Simulation summary

Task: estimate the GGA-PBE result for cubic TiSrO<sub>3</sub> (-4.5% biaxial strain in the (111) plane).
Answer: calculated E<sub>g</sub>^dir 1.910 eV
As measured, unstrained TiSrO3 (Pm-3m) has a smallest direct gap of 3.85 eV (spectroscopic ellipsometry at room temperature).